AsCa2MgSb (100) in Cmc2_1, orthorhombic, 6.6 Å thick film by HSE12s+SOC => calculated minimum vertical band gap 0.685 eV
AuI4K in P2_1/c, monoclinic by HSE06 hybrid DFT => calculated minimum vertical band gap 1.120 eV
I7Ta3Te in P6_3mc, hexagonal, 2D sheet, 1L by HSE06+D3(BJ) => calculated minimum vertical band gap 1.388 eV
Cs2STe2Zn2 (110) in C2/m, monoclinic, 8.2 Å thick film by r2SCAN+D4 => calculated minimum vertical band gap 2.746 eV
GaAl2P3 in Cmc21, (010) surface, 10.0 Å film by HSE06 hybrid DFT => calculated minimum vertical band gap 2.512 eV
BaO6V2 in P2_1/c, monoclinic by r2SCAN meta-GGA => calculated minimum vertical band gap 2.533 eV
LiO (001) in Pnma, orthorhombic, 6.2 Å thick film by HISS => calculated minimum vertical band gap 4.801 eV [measured: bulk LiO (P63/mmc): optical gap 3.0 eV (powder, 295 K, UV/Vis diffuse reflectance)]
CaClCs2I3 (010) in Immm, orthorhombic, 9.1 Å thick film by HSE06 hybrid DFT => calculated minimum vertical band gap 4.455 eV
Cu2CdGeSSe3 in Cm, (010) surface, 8.0 Å film by HSE06 hybrid DFT => calculated minimum vertical band gap 1.974 eV
Ruddlesden-Popper Cd2Cl7Rb3 by HSE06 hybrid DFT => calculated minimum vertical band gap 4.383 eV
high-temperature La2O6W (010), 8.8 Å thick film by HSE06 hybrid DFT => calculated minimum vertical band gap 4.638 eV
O3PbTi (010) in C2/m, monoclinic, 7.6 Å thick film by HSE06 hybrid DFT => calculated minimum vertical band gap 3.745 eV
ordered Rb0.5K0.5AgTe in P-3m1, trigonal by DFT (PBEsol) => calculated minimum vertical band gap 0.442 eV
Cu2HfSe4Tl2 (010) in C2/m, monoclinic, 7.7 Å thick film by HSE06 hybrid DFT => calculated minimum vertical band gap 1.893 eV
Cs2Ni3S4 in Fmmm, orthorhombic by HSE06 hybrid DFT => calculated minimum vertical band gap 2.801 eV
ZrTiO4 in I41md by HSE06 hybrid DFT => calculated minimum vertical band gap 4.159 eV [measured: ZrTiO4 (alloy, Pbcn): band gap 3.65 eV (diffuse reflectance at room temperature)]
LaSeTeTl (11-20) in R3m, rhombohedral, 8.9 Å thick film by GW (G0W0@r2SCAN) => calculated minimum vertical band gap 3.548 eV
Br4I2Rb2Ti (010) in C2/m, monoclinic, 7.5 Å thick film by AM05 => calculated minimum vertical band gap 1.330 eV
Cu2S3Sn (010) in Imm2, orthorhombic, 11.4 Å thick film by HSEsol => calculated minimum vertical band gap 0.807 eV
BaI2O6 in C2/c, monoclinic by HSE06 hybrid DFT => calculated minimum vertical band gap 5.185 eV
PbSe (10-10) in P6_3/mmc, hexagonal, 7.3 Å thick film by HSE06 hybrid DFT => calculated minimum vertical band gap 1.069 eV [measured: bulk PbSe (rocksalt, Fm-3m): smallest direct gap 0.29 eV (300 K)]
ordered In0.6Ga0.4P in Imm2, orthorhombic by HSEsol => calculated minimum vertical band gap 1.601 eV, direction-averaged hole mass mh (harmonic mean) 0.213 m_0
Mg3S2Se in Immm, orthorhombic by GW (G0W0@PBEsol) => calculated minimum vertical band gap 3.416 eV
MgHgSe2 in I-42d, (110) surface, 10.6 Å film by TASK => calculated minimum vertical band gap 2.426 eV